{"formula": "Cu₂Sr₄O₇", "sg": "P2₁/c, No. 14", "xc": "r²SCAN+U", "lattice thermal conductivity along a at 300 K by the Boltzmann equation in r2SCAN+U [W/(m K)]": 4.34, "lattice thermal conductivity along b at 300 K by the Boltzmann equation in r2SCAN+U [W/(m K)]": 3.31, "lattice thermal conductivity along c at 300 K by the Boltzmann equation in r2SCAN+U [W/(m K)]": 3.57, "lattice thermal conductivity in its best direction at 300 K by the Boltzmann equation in r2SCAN+U [W/(m K)]": 4.43, "free path beyond which half of the heat is carried at 300 K by the Boltzmann equation in r2SCAN+U [nm]": 34.6, "mean lattice thermal conductivity with one isotope of each element at 300 K by the Boltzmann equation in r2SCAN+U [W/(m K)]": 3.78}
{"formula": "alpha-Ga₄GeO₈", "xc": "r²SCANh", "remark": "without LO-TO splitting", "highest zone-center phonon frequency [cm⁻¹]": 839}
{"formula": "Ga₂MgSiN₄", "sg": "Pmn2₁, No. 31", "xc": "the Bethe-Salpeter equation for an X-ray absorption spectrum (on r²SCAN's bands)", "remark": "at one of N's 3 sites", "cross-section at the first peak of the N K edge by the Bethe-Salpeter equation [Mb]": 2.92}
{"formula": "GaCdAgTe₃", "sg": "Cm, No. 8", "case": "(112)-oriented surface", "xc": "r²SCAN", "surface energy [J/m²]": 0.28}
{"formula": "W₇Ta", "sg": "P4/mmm, No. 123", "xc": "r²SCAN", "ratio of the second-greatest to the greatest of the three principal plasma energies": 1, "share of sunlight that a flat surface absorbs [%]": 38, "transmittance of daylight through a film 10 nm thick [%]": 20, "plasmonic quality −ε1/ε2 at 633 nm": 0.04, "reflectance at 633 nm [%]": 58, "contrast of the reflectance between polarisations at 633 nm [points]": 1}
{"formula": "ZnGa₂O₄ (zinc gallate)", "sg": "Imma, No. 74", "xc": "r²SCAN+U", "net magnetic moment [μB per atom]": 0.00}
{"formula": "Y₅AsSe₄", "sg": "Immm, No. 71", "xc": "r²SCAN+rVV10", "net magnetic moment [μB per atom]": 0.00}
{"formula": "Sr2Pt8P", "sg": "Amm2", "xc": "r²SCAN", "net magnetic moment [μB per atom]": 0.00}
{"formula": "Y3Cu3Sb4", "sg": "I-43d", "xc": "r²SCAN", "net magnetic moment [μB per atom]": 0.00}
{"formula": "Pt₈Zr", "sg": "I4/mmm, No. 139", "xc": "Ziman's formula (on r²SCAN's electron-phonon coupling, with PBEsol's spin-orbit correction)", "rise of the phonon-limited resistivity with temperature at 300 K in r2SCAN, with any correction for spin-orbit coupling [% per K]": 0.348}
{"formula": "PmMgIn2", "sg": "Fm-3m", "xc": "r²SCAN+rVV10", "shear modulus [GPa]": 11, "Young's modulus [GPa]": 32}
{"formula": "V₄CrFe₃O₁₆", "sg": "C2, No. 5", "xc": "PBEsol+DMFT at 600 K with no U on the anions, paramagnetic, at long wavelengths", "long-wave refractive index by DMFT": 2.376}
{"formula": "ZrLi₂TeO₆", "sg": "R3, No. 146", "xc": "r²SCAN", "volume [Å³ per atom]": 10.7, "expt.": "volume 10.69 Å³/atom (diffraction)"}
{"formula": "BeCaO₂", "sg": "P3₁21, No. 152", "case": "(11-22)-oriented surface", "xc": "r²SCAN", "surface energy [J/m²]": 1.46}
{"formula": "V₃NaO₇", "sg": "Pmn2₁, No. 31", "xc": "r²SCAN+U", "largest atomic moment [μB]": 0.67, "magnetisation [T]": 0.00, "lead of parallel spins over the best other order [meV per magnetic atom]": -4}
{"formula": "MoO₃ (molybdenum(VI) oxide)", "sg": "Pbcn, No. 60", "xc": "HSE", "theoretical least direct gap [eV]": 2.69, "density [g/cm³]": 4.24, "expt.": "MoO3 (orthorhombic alpha-MoO3, Pnma): smallest direct gap 3.2 eV (nanostructure, diffuse reflectance spectroscopy); MoO3 (orthorhombic, Pnma): density 4.71 g/cm³"}